Simulation summary

Calculations on a 2D sheet of S1 Te1 W1 [C2/m] (1-layer slab) with PBE+D3(BJ) yield a me* of 0.61 m₀.

With r²SCAN, we obtain for the (11-20) surface of HgZnSeTe [P3m1] (10.8 Å film) a calculated electronic band gap of 1.1 eV.

Calculations on a (100)-oriented rutile tin dioxide surface (t_film = 11.9 Å) with HSE06@PBE yield a calculated minimum direct band gap of 3.029 eV. When bulk SnO2 (P42/mnm) is measured, the band gap is 3.6 eV (300 K, optical).

With PBE, we obtain for a (100)-oriented N2 Nb1 Ta1 surface [Imm2] (t_film = 5.8 Å) (remark: doubtful: it includes the strain energy of another functional's geometry) a specific surface energy of 3.2 J m⁻².

With SevenNet-l3i5 (machine-learned potential), we obtain for the (100) surface of FeAlF5 [Immm] (9.0 Å film) a specific surface energy of 0.6 J m⁻².

Calculations on a (100)-oriented potassium tetrafluorogallate surface [I4̄m2] (t_film = 11.2 Å) with LDA (remark: doubtful: it includes the strain energy of another functional's geometry) yield a specific surface energy of 0.1 J m⁻².

With PBE+D3(BJ), we obtain for a 2D sheet of nickel phosphorus trisulfide [C2/m] (1-layer slab) (remark: not the ground state) a calculated electronic band gap of 0.0 eV. In experiments on NiPS3 (C2/m), the optical gap is 1.5 eV (nanostructure, 5 layers, absorbance onset).

With r²SCAN, we obtain for a neutral monovacancy (Va_Ti) in fcc titanium (27-atom simulation cell) an electronic density of states near the Fermi level (within about 0.4 eV) of 1.496 states/eV per atom.